Simulation summary

Ba2LaNbO6 (C2/m) by HSEsol -> calculated E$_g$ 4.54 eV
Ge1 O4 Ti1 (No. 164) by r²SCAN -> calculated E$_g$ 3.59 eV
Na4TiP2O9 (Cmme) by HSEsol -> calculated E$_g$ 4.51 eV
Co1 Hf1 Ni1 Y1 (No. 26) by PBEsol -> calculated E$_g$ 0.00 eV
LaNaO2 (R-3m), on the lattice of LaCuO2 by r2SCAN+D3(BJ) -> calculated E$_g$ 2.03 eV
B2NP (P3m1) by PBE+rVV10L -> calculated E$_g$ 0.00 eV
ordered Sc$_{0.5}$In$_{0.5}$N (No. 166) by PBEsol -> calculated E$_g$ 1.81 eV
MgGeO$_3$ ilmenite by PBE+D3(BJ) -> calculated E$_g$ 3.98 eV; vs experiment: MgGeO3 (Pbca): optical gap 5.68 eV (polycrystal, 295 K, diffuse reflectance)
Ag2 As2 Sr1 (No. 129) by SCAN -> calculated E$_g$ 0.00 eV
Al2 La1 O6 Sc1 (No. 44) by r²SCAN -> calculated E$_g$ 4.24 eV
Ag3 Au2 In3 (No. 25) by PBEsol -> calculated E$_g$ 0.00 eV
Cd3 In2 O8 Sn1 (No. 8), +1.6% (010) biaxial strain, out-of-plane dimension fixed by PBE+D3 (remark: doubtful: the gap is so narrow that the bands may be crossed or inverted) -> calculated E$_g$ 0.11 eV